formula  space group  measured  functional  result
monoclinic HfO2  -  volume 11.53 Å³/atom (diffraction)  PET-OMAD-S (machine-learned potential)  atomic volume 11.3 Å3/atom
Ba3Bi4O9  R32, No. 155  -  MACE-MPA-0 (machine-learned potential)  heat of formation -1.91 eV per atom
ordered RbGaSi0.5Ge0.5  Amm2, No. 38  -  PBEsol  atomic volume 28.9 Å3/atom
CsN3  R-3m, No. 166  -  PBEsol  static relative permittivity 5.0